Simulation summary

Formula & Symmetry & System & Theory & Remark & top zone-centre optical mode [1/cm] & measured \\
\hline
Ba₂LaNbO₆ & R3̄ & - & DFT-r2SCAN & without LO-TO splitting & 765 & - \\
In₅Zn & Cmmm & - & MACE-MPA-0 (machine-learned potential) & doubtful: it relaxed to a cell whose proportions differ from the given one's by over 8%; without LO-TO splitting & 111 & - \\
B2 CoFe & - & (111) in-plane biaxial strain of -3%, no out-of-plane cell relaxation & DFT-r2SCAN & without LO-TO splitting & 317 & - \\
Mg₂TeO₅ & Cmcm & - & r2SCAN+D3(BJ)-ATM & without LO-TO splitting & 859 & - \\
LiAlSe₂ & I4̄2d & - & r2SCAN+D3(BJ)-ATM & without LO-TO splitting & 389 & - \\
SiN2 & Pa-3 & +1.2% biaxial strain in the (001) plane & DFT-PBEsol & without LO-TO splitting & 1005 & - \\
ScPt₂Cu & I4/mmm & - & SevenNet-0 (machine-learned potential) & without LO-TO splitting & 184 & - \\
Nb₆MoSn & Pm3̄ & - & DFT-PBEsol & without LO-TO splitting & 256 & - \\
TaW₅ & Cmmm & -3.6% uniaxial deformation along [001] & DFT-PBEsol & without LO-TO splitting & 239 & - \\
TaW2Ru & C2/m & - & DFT-PBEsol & without LO-TO splitting & 228 & - \\
PdCo₂InSb & P3m1 & - & MACE-MPA-0 (machine-learned potential) & without LO-TO splitting & 238 & - \\
Sr₂PdZnN & P4/mmm & - & PET-MAD-S 1.6 (machine-learned potential) & without LO-TO splitting & 636 & - \\
Sc₄TiVNi₆ & C2/m & at a pressure of 15 GPa & DFT-PBEsol & without LO-TO splitting & 321 & - \\
AgAlTe₂ & I4̄2d & - & DFT-HSE06 & without LO-TO splitting & 317 & - \\
RbLiCdTe₂ & I4̄m2 & - & PET-OMAD-S (machine-learned potential) & without LO-TO splitting & 280 & - \\
Cu3SbS4 & P-43m & - & DFT-r2SCAN & without LO-TO splitting & 304 & Cu3SbS4 (I-42m): highest zone-centre phonon = 340 cm⁻¹ (nanostructure, micro-Raman) \\